Ti3Al [P63/mmc], at 4.5 GPa / PET-OMAD-S (machine-learned potential) / arithmetic mean of the Voigt and Reuss shear moduli: 80.93 GPa / Hill Young's modulus E_H: 203.9 GPa / elastic stiffness coefficient c11: 256.8 GPa / elastic stiffness coefficient c12: 104.9 GPa / elastic stiffness coefficient c13: 82.75 GPa / elastic stiffness coefficient c33: 224.1 GPa [observed: Ti3Al (P63/mmc) at ambient pressure: shear modulus = 59 GPa, Young's modulus = 144.7 GPa, C11 = 183.2 GPa (single crystal, rectangular parallelepiped resonance), C12 = 89 GPa (single crystal, rectangular parallelepiped resonance), C13 = 61.2 GPa, C33 = 218.7 GPa]